Computed values

* BaSiF6 (barium silicofluoride) (Fm-3m, no. 225): HISS+SOC calculated lowest direct band-gap energy E_dir 10.13 eV
* As2Ni5 (Ibam, no. 72): DFT (PBEsol) average volume per atom 11.5 A^3/atom; vs measured: As2Ni5 (P63cm): volume 11.98 Å³/atom (diffraction)
* AuS2Tl (P4/mbm, no. 127), nickel dopant on a gold site (NiAu), 1 in every 8 substituted: r2SCAN+rVV10 energy of substitution -0.41 eV
* Hf2N4Zr (Cmcm, no. 63), neutral hafnium-on-zirconium antisite (HfZr), 42-atom supercell, elemental reference states: DFT (PBEsol) E_form 0.03 eV
* CdO6SnZn3 (R3m, no. 160), neutral tin-on-zinc antisite (SnZn) (site 2 of 3), 33-atom host supercell: DFT (r2SCAN) mean radial shift ⟨Δr⟩ of the defect's first neighbours (negative if inward) -0.078 Å, maximum atomic displacement in the host lattice 0.747 Å
* Ga2VZn (I-4m2, no. 119), (100) surface, 3.6 Å thin film: PBEsol+DMFT calculated electronic band gap 0.00 eV
* HfNbNiSi2 (C2/m, no. 12), (010) surface, 5.7 Å thin film: hybrid DFT (HSE06) (remark: doubtful: it includes the strain energy of another functional's geometry) surface energy γ 2.63 J/m²
* BaMgAu2Al2 (P-3m1), (11-20) surface, 4.5 Å film: PET-MAD-S 1.6 (machine-learned potential) surface energy γ 0.90 J/m²
* Ge5SiZr6 (C2, no. 5): TPSS (remark: doubtful: it includes the strain energy of another functional's geometry) ΔE_f -0.90 eV/atom
* BaPtZn3 (Cmc2_1, no. 36), (010) surface, 6.0 Å thin film: hybrid DFT (HSE06) (remark: doubtful: it includes the strain energy of another functional's geometry) surface energy γ 0.53 J/m²
* Mn2Ge (P63/mmc), Ag substituting for Mn (11-fold site), 25% Ag: PBEsol+SOC average DOS within approximately ±0.4 eV of the Fermi level 0.903 states/eV per atom, net spin magnetic moment per cell 10.24 μB, max. atomic spin moment m_s 3.518 μB, largest orbital moment magnitude on any atom 0.038 μB
* TiNb4Ge3 (I4/mcm): MS1 average DOS within approximately ±0.4 eV of the Fermi level 0.605 states/eV per atom
* Ba2BiFeO6 (Fm-3m, no. 225), (110) surface, 5.8 Å thin film: hybrid DFT (HSE06) (remark: not the ground state) electron affinity (EA) 4.13 eV
* AlBa3Ga2Ir3Sr3 (Cm, no. 8): DFT (PBEsol) average volume per atom 33.5 A^3/atom
* ordered Si0.5Ge0.1875Sn0.3125 (P1, no. 1), neutral missing silicon atom (VSi) (site 6 of 8), 32-atom host supercell: hybrid DFT (HSE06) calculated electronic gap between occupied and empty levels 0.000 eV
* F8LiNaY2 (Cmcm, no. 63), neutral missing fluorine atom (VF) (next to 1 Li, 1 Na and 2 Y), 24-atom supercell, elemental reference states: DFT (PBEsol) E_form 6.56 eV